When Al2O3 (R-3c) is measured, the volume is 8.47 Å³/atom (diffraction).
Task: estimate the rigid-ion Morse (force field) result for Al₂O₃ (P4̄m2).
Answer: volume 10.3 Å³ per atom

Task: estimate the PBE+D3(BJ) result for Sn₂S₃Se (P6̄m2) (in the W₂S₃Se lattice).
Answer: density of states within about 0.4 eV of the Fermi level 0.450 states/eV per atom

Q: What does PBE give for Pb₂CGe (P3m1)?
A: The lowest optical phonon at the zone centre (negative if imaginary) is -29.55 cm⁻¹.

Task: estimate the PBE result for Ti2CN (P-6m2).
Answer: volume 11.6 Å³ per atom

Task: estimate the PET-MAD-S 1.6 (machine-learned potential) result for δ1-MoN (+0.8% (0001) biaxial strain).
Answer: lowest optical phonon at the zone centre (negative if imaginary) 304.3 cm⁻¹

Task: estimate the PET-MAD-S 1.6 (machine-learned potential) result for InGa₄AlP₆ (P3m1).
Answer: bulk modulus 77 GPa

Q: What does PBE give for PbGeSi₄N₈ (I4̄)?
A: The theoretical smallest direct gap is 1.899 eV.

Q: What does PET-OMAD-S (machine-learned potential) give for W₃MoO₁₂ (P4) (-2% (001) biaxial strain)?
A: The volume is 13.2 Å³ per atom.

Q: What does SevenNet-0 (machine-learned potential) give for FeCo₄Ni (P3m1)?
A: The elastic constant C44 is 55.07 GPa, the Poisson's ratio (Hill average) is 0.296, the longitudinal speed of sound in a polycrystal is 4.885 km/s, the transverse speed of sound in a polycrystal is 2.628 km/s and the elastic Debye temperature is 394.2 K.

Q: What does PBEsol give for MgW (Cmmm)?
A: The theoretical band gap is 0.00 eV.

Q: What does WC give for Nb₅Mn₅Si₆ (P31m) (under 6 GPa pressure)?
A: The density of states within about 0.4 eV of the Fermi level is 0.809 states/eV per atom, the spin polarisation near the Fermi level is -5.66 % and the largest spin moment on one atom is 2.320 μB.

Task: estimate the RPBE result for KCrO₂ (C2/m) (remark: doubtful).
Answer: hole mass (harmonic mean over directions) 2.964 m_e

Task: estimate the PBE result for MnFePt₂ (Pmmm) (-1.6% [010] uniaxial strain).
Answer: density of states within about 0.4 eV of the Fermi level 0.635 states/eV per atom, largest spin moment on one atom 3.575 μB, energy relative to the unstrained cell 2.121 meV/atom and uniaxial stress, positive in tension -2.685 GPa

Q: What does PET-OMat-S (machine-learned potential) give for Sn3Si3N8 (Pm)?
A: The elastic Debye temperature is 479.2 K.

Q: What does r2SCAN give for Ti4InAl3 (Cmmm)?
A: The theoretical band gap is 0.00 eV.

Q: What does PBEsol give for In5GaNAs5 (Cm) (-1.5% uniaxial strain along [001])?
A: The lattice constant a is 15.37 Å, the lattice constant b is 4.150 Å, the lattice constant c is 9.592 Å, the density is 5.809 g/cm³, the mean distance to the nearest neighbour is 2.417 Å and the shortest distance from N to its first shell of neighbours is 1.978 Å.

In experiments on unstrained GdTaO4 (C2/c), the saturation moment per atom is 1.147 μB (powder, saturating magnetisation at 2 K and 9 T).
Q: What does PBEsol give for GdTaO₄ (P2/c) (biaxially strained by +3% in the (001) plane, cell otherwise fixed)?
A: The net magnetic moment is 1.17 μB per atom.

Task: estimate the LDA result for CuSnO₂ (P4/nmm).
Answer: density of states within about 0.2 eV of the Fermi level 0.382 states/eV per atom

Q: What does PBEsol give for TaTiSiGe (Pm) (in the ZrTiSiGe lattice)?
A: The mean distance to the nearest neighbour is 2.581 Å and the mean distance from the Ta site to its 7 nearest neighbours is 2.733 Å.

Q: What does optB88-vdW give for a sheet of Al2SeS?
A: The hole mass (harmonic mean over directions) is 2.788 m_e.

Task: estimate the PBE+D3(BJ) result for Sb₂OSe₂ (P4/nmm).
Answer: lattice constant a 3.946 Å, lattice constant c 14.04 Å, density 6.342 g/cm³, mean distance to the nearest neighbour 2.516 Å, shortest distance from O to its first shell of neighbours 2.316 Å and longest distance from O to its first shell of neighbours 2.316 Å

Q: What does PBEsol give for a freestanding sheet of SnBiSbTe₄?
A: The theoretical band gap is 0.63 eV.

Q: What does PBE give for TaNbCo6 (P4/mmm) (+1.2% biaxial strain in the (100) plane)?
A: The volume is 12.1 Å³ per atom.

Q: What does SevenNet-0 (machine-learned potential) give for MgCd₄Zn₃O₈ (Pm) (-1.2% [001] uniaxial strain)?
A: The volume is 14.5 Å³ per atom.

Q: What does LDA give for HfTi2N2O (I4mm) (-4.5% biaxial strain in the (001) plane, other dimensions held)?
A: The mean distance to the nearest neighbour is 2.031 Å, the shortest distance from O to its first shell of neighbours is 2.066 Å and the longest distance from O to its first shell of neighbours is 2.230 Å.

Q: What does PBE give for Co₂PI (P6̄m2) (in the Fe₂PI lattice)?
A: The net magnetic moment is 0.27 μB per atom.

Q: What does PBEsol give for TiCoGe (P6̄2m)?
A: The volume is 13.3 Å³ per atom.

Task: estimate the MS2 result for CuBiTeCl₂ (Cmcm) (remark: doubtful).
Answer: hole mass (harmonic mean over directions) 1.123 m_e

Q: What does r2SCAN give for Ba2VGe2O8 (P4bm)?
A: The largest spin moment on one atom is 1.020 μB.

In the lab, unstrained CdSe (P63mc) shows a volume of 28.05 Å³/atom (diffraction).
Task: estimate the PBE result for wurtzite CdSe (P63mc) (+1.2% biaxial strain in the (0001) plane).
Answer: volume 30.3 Å³ per atom

Q: What does PBE+D3(BJ) give for HfVSe₄ (C2/m)?
A: The formation energy is -0.95 eV per atom.

As measured, unstrained PbTiO3 (macedonite, tetragonal perovskite, P4mm) has a density of 7.82 g/cm³. As measured, unstrained PbTiO3 (tetragonal perovskite, P4mm) has a = 3.896, c = 4.144 Å (298 K).
Q: What does PBE give for tetragonal PbTiO₃ (P4mm) (-0.75% [001] uniaxial strain)?
A: The lattice constant a is 3.847 Å, the lattice constant c is 4.725 Å, the density is 7.196 g/cm³, the mean distance to the nearest neighbour is 1.994 Å, the shortest distance from Ti to its first shell of neighbours is 1.747 Å and the longest distance from Ti to its first shell of neighbours is 1.747 Å.